First-principles data

## Ge1 Mg2 Pt4 Zr1 in P4/mmm
GGA-PBEsol results
volume: 16 Å³ per atom

## Al1 Cu2 In1 S1 Se3 in P1
r²SCAN results
volume: 22 Å³ per atom

## As2 B4 Ga1 P2 Sb1 in P1
r²SCAN results
volume: 15 Å³ per atom

## Al3 B1 N2 P2 in P-4m2, under an applied pressure of 4 GPa
MS2 results
volume: 12 Å³ per atom

## K2 Na2 Se4 Zr1 in C2/m
GGA-PBEsol results
volume: 29 Å³ per atom

## Hg1 S2 Se2 Zn3 in Pm
HSE06 results
volume: 23 Å³ per atom

## Ge2STe in Pmn21
rVV10 results
volume: 26 Å³ per atom

## Ge1 Nb1 Pt1 in P2_1/m
HSE06 results
volume: 16 Å³ per atom

## Cd5 Se1 Te4 in R3m
PET-OMat-S (machine-learned potential) results
volume: 35 Å³ per atom

## MgSiO3 post-perovskite in Cmcm
SCAN+rVV10 results
volume: 8 Å³ per atom
experiment: MgSiO3 (Pbca): volume 10.39 Å³/atom (diffraction)

## InRh2NiC in P4/mmm
HSE06 results
volume: 13 Å³ per atom

## Cu2 Ga1 Zr1 in Fm-3m
HISS+SOC results
volume: 15 Å³ per atom